Computed values

SiGe (Imm2), -2.25% biaxial strain in the (100) plane
functional: PBE
remark: without LO-TO splitting
highest Γ-point phonon frequency: 498 cm^-1
observed: Si0.5Ge0.5 (diamond-type random alloy, Fd-3m): highest zone-centre phonon = 490 cm⁻¹ (film, 300 K, Raman scattering)

L12 TiPt3, +1.2% biaxial strain in the (001) plane
functional: MEAM (force field)
remark: without LO-TO splitting
highest Γ-point phonon frequency: 303 cm^-1

ZrSn3S8 (R-3m), -0.8% uniaxial strain along [0001]
functional: PET-OMat-S (machine-learned potential)
remark: without LO-TO splitting
highest Γ-point phonon frequency: 310 cm^-1

Ca3SbN (Pm-3m), +2% uniaxial strain along [110]
functional: PBEsol
remark: without LO-TO splitting
highest Γ-point phonon frequency: 329 cm^-1

MoS2 (molybdenum disulfide), free-standing 2D crystal, +1% biaxial strain in its plane
functional: LAK
remark: doubtful: the differences between the cells may be largely numerical noise or rounding; without LO-TO splitting
highest Γ-point phonon frequency: 459 cm^-1

MnCo3 (Pm-3m), on the lattice of TiCo3
functional: MACE-MPA-0 (machine-learned potential)
remark: without LO-TO splitting
highest Γ-point phonon frequency: 209 cm^-1

Ge3Si (P3m1)
functional: PET-OMat-S (machine-learned potential)
remark: without LO-TO splitting
highest Γ-point phonon frequency: 379 cm^-1

zinc-blende HgSe (F-43m), -2.4% biaxial strain in the (111) plane
functional: PBEsol
remark: without LO-TO splitting
highest Γ-point phonon frequency: 138 cm^-1
observed: unstrained HgSe (F-43m): highest zone-centre phonon = 132 cm⁻¹ (far-infrared reflectivity)

YSc (P-6m2), +1.5% uniaxial strain along [0001]
functional: PBEsol
remark: without LO-TO splitting
highest Γ-point phonon frequency: 183 cm^-1

Ga2AlAs3 (Imm2)
functional: GFN1-xTB (tight binding)
remark: without LO-TO splitting
highest Γ-point phonon frequency: 325 cm^-1

GeSi2 (P-3m1), +3.6% biaxial strain in the (0001) plane, other dimensions held
functional: Tersoff (force field)
remark: without LO-TO splitting
highest Γ-point phonon frequency: 486 cm^-1

Sr2ZrHfS6 (P-3m1)
functional: SevenNet-0 (machine-learned potential)
remark: without LO-TO splitting
highest Γ-point phonon frequency: 373 cm^-1

CrTiN2 (P4/mmm)
functional: MACE-MPA-0 (machine-learned potential)
remark: without LO-TO splitting
highest Γ-point phonon frequency: 415 cm^-1

TiW (Cmmm), +1.2% shear strain between [010] and [100]
functional: PBEsol
remark: without LO-TO splitting
highest Γ-point phonon frequency: 239 cm^-1

LuScSi2O7 (C2)
functional: MACE-MPA-0 (machine-learned potential)
remark: without LO-TO splitting
highest Γ-point phonon frequency: 1064 cm^-1

TiPdAgIn (F-43m), at 4 GPa
functional: PBEsol
remark: without LO-TO splitting
highest Γ-point phonon frequency: 198 cm^-1

2H-WSe2 (P63/mmc), +1% biaxial strain in the (0001) plane
functional: PBE+D3(BJ)
remark: without LO-TO splitting
highest Γ-point phonon frequency: 303 cm^-1
observed: unstrained WSe2 (P63/mmc): highest zone-centre phonon = 310 cm⁻¹ (resonant Raman scattering)

W2MoGeSi5 (I4mm)
functional: PET-MAD-S 1.6 (machine-learned potential)
remark: without LO-TO splitting
highest Γ-point phonon frequency: 440 cm^-1

CsGeI2Br (P4/mmm)
functional: PBEsol
remark: without LO-TO splitting
highest Γ-point phonon frequency: 48 cm^-1

TiGe (F-43m)
functional: PBEsol
remark: without LO-TO splitting
highest Γ-point phonon frequency: 252 cm^-1

AgCl (silver chloride) (P63mc)
functional: PET-MAD-S 1.6+D3(BJ) (machine-learned potential)
remark: without LO-TO splitting
highest Γ-point phonon frequency: 213 cm^-1
observed: AgCl (Fm-3m): highest zone-centre phonon = 119 cm⁻¹ (25 K, far-infrared reflection)

AlN (Fm-3m), at 3 GPa
functional: PW91
remark: without LO-TO splitting
highest Γ-point phonon frequency: 454 cm^-1
observed: AlN (F-43m): highest zone-centre phonon = 646 cm⁻¹ (film, infrared spectroscopic ellipsometry)

Co4GeSi3 (Pmc21)
functional: GFN1-xTB (tight binding)
remark: doubtful: it relaxed to a cell whose proportions differ from the given one's by over 8%; without LO-TO splitting
highest Γ-point phonon frequency: 411 cm^-1

AgCuNiAl (F-43m)
functional: PBE
remark: without LO-TO splitting
highest Γ-point phonon frequency: 260 cm^-1